According to HSE06, TaNiGa in P-62m has a N(E) within ~0.2 eV of EF of 0.231 states/eV per atom.
According to PBEsol, NaIF6 in R-3m has a computed Eg of 3.8 eV.
According to PBEsol, MgGaSbS in R3m has an E_form of -0.7 eV atom⁻¹.
At the B3PW91 level, PbMg2Se2Te in Immm (+2.25% uniaxial strain along [001]) shows a computed Eg of 1.4 eV.
At the AM05 level, ordered Sn0.5Si0.5P in I-42d (remark: doubtful: it includes the strain energy of another functional's geometry) shows an E_form of 0.0 eV atom⁻¹.
According to PET-OMat-S (machine-learned potential), Ca2In in Pnma has a volume per atom of 33 A^3/atom. In experiments on it, the volume is 32.53 Å³/atom (diffraction).
At the HSE06 level, Ag2GeS3 in Cmc21 shows a computed Eg of 1.7 eV. Experiment gives it an optical gap of 2.04 eV (extrapolated as for an indirect gap, at an unstated temperature, by diffuse reflectance, on a polycrystalline sample).
At the r2SCAN level, Rh3NiAl6 in Amm2 shows an a of 4.363 angstrom, a cell parameter along the b axis of 4.362 angstrom, a unit-cell edge length c of 14.12 angstrom, a volumetric mass density of 6.539 g/cc, an average nearest-neighbor distance of 2.536 angstrom and a shortest Rh–neighbor distance in the first coordination shell of 2.508 angstrom.
According to rev-vdW-DF2, Zr2WReS8 in Pmm2 has an E_form of -1.1 eV atom⁻¹.
According to HSE06, Sc2InTe in R-3m has an elastic stiffness constant C13 of 59.00 GPa, an elastic stiffness constant C33 of 98.62 GPa, an elastic stiffness constant C44 of 55.14 GPa, a VRH Poisson's ratio of 0.303, an isotropic aggregate VP of 4.352 km s⁻¹ and a transverse sound velocity vt of the polycrystalline aggregate of 2.312 km s⁻¹.
At the r2SCAN level, Ag2HgGeO4 in C2 shows an energy relative to the ordered Fmm2 structure of -12.11 meV per atom.
At the PET-OMat-S (machine-learned potential) level, Mn4CuAgGa2 in Pm shows a softest optical mode frequency at q = 0 (negative if unstable) of 83.99 cm^-1.
According to MS1, Cr3Si-type Mo3Pt (under biaxial strain of +1% in the (001) plane) has a N(E) within ~0.2 eV of EF of 1.034 states/eV per atom, an elastic strain energy of 5.204 meV per atom and an average of the two in-plane principal stresses (tension taken as positive) of 5.581 GPa.
At the PBEsol level, Hf4CN in I41md shows an elastic stiffness constant C33 of 392.8 GPa, an elastic stiffness constant C44 of 125.2 GPa, a VRH Poisson's ratio of 0.271, an isotropic aggregate VP of 5.059 km s⁻¹, a transverse sound velocity vt of the polycrystalline aggregate of 2.835 km s⁻¹ and a θD^el of 376.6 K.
According to r2SCAN, Ru2PtPdNi4 in Pmm2 (+2% biaxial strain in the (010) plane) has a volume per atom of 13 A^3/atom.
According to r2SCAN, Y8ON in C2 (under biaxial strain of +1.5% in the (010) plane) has a N(E) within ~0.2 eV of EF of 1.360 states/eV per atom, an elastic strain energy of 2.323 meV per atom and an average of the two in-plane principal stresses (tension taken as positive) of 0.807 GPa.
According to PBEsol, Pd2AgCu2In in P3m1 (constrained to the Ni2AgCu2In lattice) has a N(E) within ~0.2 eV of EF of 0.311 states/eV per atom.
At the CHGNet 0.3.0+D3(BJ) (machine-learned potential) level, C6H16ClN in P31c (remark: without LO-TO splitting) shows an ω_max(Γ) of 2961 cm^-1.
According to rev-vdW-DF2, GaAlSe2 in P-6m2 (-1% biaxial strain in the (0001) plane) has an optical absorption threshold at 10 per micron of 2.683 eV, an optical reflectance for 589 nm light of 28.57 %, a real part of the complex refractive index at 589 nm of 3.295, an extinction coefficient at 589 nm of 0.056, a real part of the complex refractive index at 193 nm of 1.981 and an extinction coefficient at 193 nm of 2.442.
At the LDA level, Li4PbP2 in R-3m shows a computed Eg of 0.0 eV.
At the HSE06 level, kotulskite (PdTe) in P63/mmc (+2.25% shear strain between [1-100] and [0001]) shows a N(E) within ~0.2 eV of EF of 0.443 states/eV per atom, a Fermi-surface average of vF of 5.561 10⁵ m/s, an elastic strain energy of 0.469 meV per atom and a shear stress component of 0.280 GPa.
At the MACE-MPA-0 (machine-learned potential) level, Hf2V3Fe in R-3m shows an E_form of -0.2 eV atom⁻¹.
At the PBEsol level, LiCuZnHfS4 in P222 (+2% strain along [010], no Poisson relaxation) shows an electron band mass of 0.50 m₀.
According to r2SCAN+D3(BJ), 1T-niobium(IV) sulfide in P-3m1 (uniaxial [11-20] strain of +2%) has a volume per atom of 19 A^3/atom.
According to r2SCAN, Au3PdSn3 in R-3 has a volume per atom of 23 A^3/atom.
According to r2SCAN+SOC, L12 FePd3 in Pm-3m (at 2.5 GPa) has a net magnetization of 1.1 μB per atom. When FePd3 (Cu3Au type, Pm-3m) at ambient pressure is measured, the saturation moment per atom is 1.06 μB (300 K).
According to MS-PBEl, 1T-niobium(IV) selenide has a N(E) within ~0.2 eV of EF of 0.588 states/eV per atom and a Fermi-surface average of vF of 4.682 10⁵ m/s.
At the HSE06+D3(BJ) level, naphthalene in P21/c (external pressure of 1 GPa) shows a volume per atom of 9 A^3/atom. When C10H8 (P21/c) at ambient pressure is measured, the volume is 10.22 Å³/atom (173 K, diffraction).
At the LDA level, UGa2 in P6/mmm (remark: doubtful: the cell's symmetry or starting geometry may have kept it from a lower structure) shows a net magnetization of 0.5 μB per atom. In the lab, UGa2 (P6/mmm) shows a saturation moment per atom of 0.903 μB (AlB2 type, magnetization).
At the r2SCAN level, rock-salt baria in Fm-3m shows a computed direct gap Eg,dir of 2.370 eV. When it is measured, the smallest direct gap is 3.98 eV (NaCl type, single crystal, 2 K, direct gap at X point).
At the SG4 level, Ca2Ni2GaSn3 in Cm (external pressure of 0.5 GPa) shows a N(E) within ~0.2 eV of EF of 0.370 states/eV per atom.
At the PET-OMAD-S (machine-learned potential) level, ordered Cd0.2Hg0.4Zn0.4S in R3m shows a volume per atom of 23 A^3/atom.